* Mg4Ir2GeSi (P-6m2): r²SCAN length of lattice vector a 4.218 angstrom, lattice constant c 8.797 angstrom
* Mg3BN3 (P4/mmm): r²SCAN length of lattice vector a 3.085 angstrom, lattice constant c 7.842 angstrom
* Sb3Te2S (P-3m1), Bi_Sb defect (site 2 of 3), 1 in 18: r2SCAN+D3(BJ) length of lattice vector a 4.181 angstrom, lattice constant c 24.01 angstrom, mean distance between the dopant and its 6 nearest neighbours 2.988 angstrom, change in average atomic volume 0.418 %
* double perovskite IrLuBa2O6: r²SCAN length of lattice vector a 8.285 angstrom [experimental value: a = 8.284 Å (4 K, neutron powder diffraction)]
* Zr2HfS4Se2 (P3m1): r2SCAN+D3(BJ) length of lattice vector a 3.700 angstrom, lattice constant c 17.89 angstrom
* 1T-TaS2, Zn_Ta defect, 5.56% Zn: r2SCAN+D3(BJ) length of lattice vector a 3.383 angstrom, lattice constant c 5.899 angstrom, mean distance between the dopant and its 6 nearest neighbours 2.485 angstrom, change in average atomic volume 0.874 %
* FeCoSb4 (P2/m): GGA-PBEsol length of lattice vector a 5.674 angstrom, length of lattice vector b 3.221 angstrom, lattice constant c 6.390 angstrom
* ZnSnSb2 (I-42d), Nb substituting for Sn, 1 in 8: r²SCAN (remark: doubtful: the k-mesh, or the interpolation on it, may be too coarse) length of lattice vector a 6.339 angstrom, lattice constant c 12.52 angstrom
* AlCuAg2Sc4 (R-3m), Au_Ag defect, 1 in 8: r²SCAN length of lattice vector a 4.767 angstrom, lattice constant c 23.30 angstrom, mean distance between the dopant and its 14 nearest neighbours 3.106 angstrom, change in average atomic volume -0.182 %
* Nb2AlC MAX phase (P63/mmc), Mg substituting for Al, 25% Mg: r²SCAN length of lattice vector a 3.119 angstrom, lattice constant c 14.19 angstrom, mean distance between the dopant and its 12 nearest neighbours 3.117 angstrom, change in average atomic volume 2.760 %
* Ta2Ge (Pnma): r²SCAN length of lattice vector a 6.803 angstrom, length of lattice vector b 3.523 angstrom, lattice constant c 8.444 angstrom
* Pb7S5Se2 (C2/m): r²SCAN length of lattice vector a 7.385 angstrom, length of lattice vector b 4.266 angstrom, lattice constant c 24.50 angstrom
* Sc8C4N (R-3m), O_N defect, 1 in 4: r²SCAN length of lattice vector a 6.628 angstrom, lattice constant c 16.19 angstrom, mean distance between the dopant and its 6 nearest neighbours 2.377 angstrom, change in average atomic volume -0.203 %
* AuCu3-type UPb3 (Pm-3m): GGA-PBEsol (remark: not the ground state) length of lattice vector a 4.731 angstrom [experimental value: a = 4.792 Å]
* AlGa5As5Sb (Pm), Zn_Al defect, 1 in 4: r²SCAN length of lattice vector a 7.049 angstrom, length of lattice vector b 4.047 angstrom, lattice constant c 9.963 angstrom, mean distance between the dopant and its 4 nearest neighbours 2.465 angstrom, change in average atomic volume -0.221 %
* TaNO (I41md): r²SCAN length of lattice vector a 3.914 angstrom, lattice constant c 10.30 angstrom, density 8.880 g/cm³, avg. NN distance r_NN 1.952 angstrom, average distance d_avg from Ta to the 5 nearest atoms 1.999 angstrom